When PbTe (Fm-3m) is measured, the band gap is 0.19 eV (rock salt, 4 K, earlier experiment). According to r2SCAN meta-GGA, altaite (lead monotelluride) has a theoretical bandgap energy of 1.09 eV. According to DFT (PBE), Li2TaNbO6 (R-3) ((11-20) biaxial strain, ε = -1.5%) has a length of lattice vector c of 13.64 angstrom, a ρ of 5.998 g/cc, a ⟨d_NN⟩ of 1.976 angstrom, a shortest Ta–neighbor distance in the first coordination shell of 1.984 angstrom, a longest Ta bond length in the first coordination shell of 1.997 angstrom and a strain along the (11-20) plane normal of 0.856 %. As measured, HfTiO4 (Pbcn) has a density of 7.21 g/cm³. At the DFT (PBEsol) level, hafnium titanate (I4_1md) shows an a-axis length of 6.658 angstrom, a length of lattice vector c of 6.144 angstrom, a ρ of 7.082 g/cc and a ⟨d_NN⟩ of 1.965 angstrom. According to DFT (PBEsol), Cu7Zn (P2/m) (-2% uniaxial strain along [100]) has a longest Zn bond length in the first coordination shell of 2.575 angstrom and an average Poisson strain of 0.741 %. According to SevenNet-0 (machine-learned potential), KScTi2O6 (Pmm2) has an atomic volume of 13.0 A^3/atom. At the DFT (PBEsol) level, GeSi7 (Cm) (remark: without LO-TO splitting) shows a top zone-centre optical mode of 501 cm^-1. In the lab, NaCl (Fm-3m) shows a band gap of 8.81 eV. At the GW (G0W0 from PBE) level, rock-salt NaCl (Fm-3m) shows a theoretical bandgap energy of 8.12 eV. At the r2SCAN+rVV10 level, O1-NiO2 (P-3m1) (remark: doubtful: it includes the strain energy of another functional's geometry) shows an energy relative to the I4/m phase of -45.35 meV/atom. At the r2SCAN meta-GGA level, BaSnHf2O6 (Pmm2) ((001) biaxial strain, ε = +1.6%) (remark: doubtful) shows a hole effective mass m_h* harmonically averaged over directions of 2.076 m0 and an energy relative to the unstrained structure of 6.402 meV/atom. At the DFT (PBEsol) level, LiGa2 (P6/mmm) (remark: doubtful) shows an electronic DOS g(E_F) of 0.319 states/eV per atom and an average Fermi velocity of 9.103 10⁵ m/s. At the PET-OMAD-S (machine-learned potential) level, In3GaAs4 (P-43m) (on the lattice of In3GaSb4) (remark: without LO-TO splitting) shows a top zone-centre optical mode of 169 cm^-1. According to PW91, VSiC2 (P3m1) (in the MoSiC2 lattice) has a density of states N(E) averaged over approximately E_F ± 0.2 eV of 0.547 states/eV per atom. At the PBE+U level, AgV3O2F6 (P2_1/c) shows a heat of formation of -2.67 eV atom⁻¹. According to DFT-LDA, 3R-MoSSe (R3m) (ε = +3% along [11-20], all other strain components zero) has a theoretical direct band gap of 1.497 eV. According to DFT (PBEsol), TiGeSiO6 (P2) (uniaxial strain ε = -3.6% along [001]) has a hole effective mass m_h* harmonically averaged over directions of 2.328 m0, an energy relative to the unstrained structure of 5.091 meV/atom and a uniaxial normal stress (compression negative) of -2.537 GPa. At the PBEsol+U level, TiGeSi2O8 (P3m1) (under 15 GPa pressure) (remark: doubtful) shows a hole effective mass m_h* harmonically averaged over directions of 1.774 m0. According to GFN1-xTB (tight binding), InAlP2 (Cm) has an atomic volume of 23.8 A^3/atom. According to r2SCAN meta-GGA, Ba3Zr2TiO9 (P4/mmm) has an atomic volume of 14.2 A^3/atom. According to PBE+D3, Sn4Se5S3 (Cm) (ε = +1% along [100], all other strain components zero) has a m_e* of 0.36 m0. According to DFT (PBEsol), LuScSi2O7 (C2) ([010]–[001] shear strain: +5.4%) has a ⟨d_NN⟩ of 1.722 angstrom, a shortest Si–neighbor distance in the first coordination shell of 1.632 angstrom and a longest Si bond length in the first coordination shell of 1.645 angstrom. At the PBE+D3(BJ) level, Mo2S3Se (P3m1) ((0001) biaxial strain, ε = +3%) (remark: doubtful: the gap is so narrow that the bands may be inverted) shows a m_e* of 0.58 m0. At the DFT-LDA level, Ag2ZnO2 (P2_1/c) (in the Na2ZnO2 lattice) shows a theoretical bandgap energy of 0.00 eV. Measurements on GaAlO3 (alloy, R-3c) find a band gap of 6.45 eV (film, XPS energy-loss onset). At the DFT (PBE) level, β-GaAlO3 ([001]–[010] shear strain: +5.4%) shows a theoretical bandgap energy of 3.26 eV. At the r2SCAN+rVV10 level, moncheite (platinum ditelluride) (remark: without LO-TO splitting) shows a top zone-centre optical mode of 169 cm^-1.